Compound & Symmetry & Case & Theory & Result & experimental value \\
\hline
VInCa2O6 & P21/c & - & LAK & calculated VBM–CBM gap 0.00 eV & - \\
α-quartz GeO2 & P3221 & - & DFT-PBE & minimum optical phonon frequency ω_min at the Γ point (imaginary modes negative) 111.6 1/cm; direction-averaged optical dielectric constant 3.125; orientationally averaged refractive index in the long-wavelength limit 1.768; n_e − n_o 0.031 & refractive index = 1.735 (quartz), size of the birefringence = 0.04 (hexagonal); GeO2 (P42/mnm): electronic permittivity = 4.1 (in the basal plane) \\
Cd6SeSTe4 & P3 & uniaxially strained by +2.4% along [1-100] & DFT-PBE & hole effective mass (harmonic mean over directions) 0.160 m₀ & - \\
Ti3ZrSi4 & P21/m & - & DFT-PBEsol & volume 15.2 Å³ per atom & - \\